Simulation summary

[LDA] GaTeS (space group Cmcm), at 4.5 GPa: density of states N(E) averaged over approximately EF ± 0.2 eV = 0.307 states/eV per atom
[N12] NdTeSe₂O (space group P4/nmm, no. 129): density of states N(E) averaged over approximately EF ± 0.2 eV = 0.973 states/eV per atom, spin polarization near EF = 83.82 %, largest on-site spin moment = 2.983 μ_B
[GGA-PBEsol] TaRuCoZn (space group F4̄3m, no. 216): density of states N(E) averaged over approximately EF ± 0.2 eV = 0.159 states/eV per atom, average vF = 3.589 10⁵ m/s, VRH shear modulus G = 100.6 GPa, Hill Young's modulus EH = 264.9 GPa, elastic stiffness c11 = 344.9 GPa, elastic stiffness c12 = 189.1 GPa
[LDA] BaMgPdCd (space group R3m, no. 160): density of states N(E) averaged over approximately EF ± 0.2 eV = 0.585 states/eV per atom, average vF = 5.175 10⁵ m/s
[LDA] BaAu₂InSn (space group I4̄m2, no. 119): density of states N(E) averaged over approximately EF ± 0.2 eV = 0.487 states/eV per atom
[r²SCAN] rock-salt ZrN, +3% [111] uniaxial strain, lateral dimensions fixed: density of states N(E) averaged over approximately EF ± 0.2 eV = 0.334 states/eV per atom, average vF = 9.924 10⁵ m/s, ħω_p (directional average) = 8.538 eV, in-plane Drude plasma frequency = 8.553 eV, unscreened plasma frequency along c = 8.509 eV, direction-averaged resistivity scaling figure of merit (ρ0λ) = 7.056 10⁻¹⁶ Ω m²; vs lab value: ZrN (Fm-3m): plasma energy 7.35 eV (film, 295 K, Drude-Lorentz fit to published optical spectra), plasma energy 8.07 eV (film, 295 K, Drude-Lorentz fit to published optical spectra)
[optB88-vdW] hexagonal MoP, biaxial ε∥ = +1.5%, (0001) plane: density of states N(E) averaged over approximately EF ± 0.2 eV = 0.466 states/eV per atom, average vF = 5.369 10⁵ m/s, ħω_p (directional average) = 5.127 eV, in-plane Drude plasma frequency = 4.887 eV, unscreened plasma frequency along c = 5.575 eV, direction-averaged resistivity scaling figure of merit (ρ0λ) = 11.44 10⁻¹⁶ Ω m²
[r2SCAN+SOC] In3AuBi4 (space group I-42m), on the lattice of In3AuSb4: density of states N(E) averaged over approximately EF ± 0.2 eV = 0.378 states/eV per atom